First-principles data

trigonal LaYO₃ (#156), +3% equibiaxial strain in (0001), other strain components zero / GGA-PBEsol / calculated band gap: 3.82 eV
Ruddlesden-Popper Sr₂SnO₄ (#139), (001) biaxial strain, ε = -2% / GLLB-SC / calculated band gap: 5.82 eV; vs experimental value: unstrained Sr2SnO4 (Cmce): optical gap = 4.6 eV (roughly, at an unstated temperature, by optical absorption)